According to DFT-r2SCAN, AlBeH5 (space group P2_1, no. 4) has a volume of 8.8 Å3/atom.

At the DFT-HSE06 level, Rb2SnAs2Se6 (space group P-3) shows a theoretical VBM–CBM gap of 1.21 eV.

According to G0W0 from r2SCAN, chalcopyrite CdGeP2 (against: InP) has a theoretical E_g (G0W0) of 1.72 eV. As measured, CdGeP2 (I-42d) has a band gap of 1.72 eV.

According to DFT-r2SCAN, the (0001) surface of La5Ge3 (space group P63/mcm) (remark: on the La side of (0001), with the saddle 0.18 eV below the gas) has a r2SCAN E_act for surface dissociation of NH3 (gas-phase initial state) of 0.00 eV.

At the DFT-HSE06 level, Al6Sr4O13 (space group I-43m, no. 217) shows a theoretical smallest valence-to-conduction band separation at the same k-point of 4.93 eV and a theoretical E_g (with SOC) of 4.89 eV.

According to DFT-r2SCAN, the (31-2) surface of Sc2Hf3N5 (space group C2/m) has a surface energy per unit area of 1.64 J/m^2.

According to DFT-r2SCAN, a (100) slab of IrCaB (space group Cmce, no. 64) has a ΔE_O* (r2SCAN) of -0.85 eV, a ΔE_C* (r2SCAN) of 2.58 eV and a r²SCAN adsorption energy difference ΔE_C* − ΔE_O* of 3.429 eV.

According to DFT-r2SCAN, Ti5Si3C (space group P6_3/mcm, no. 193) has an E_f of -0.87 eV per atom.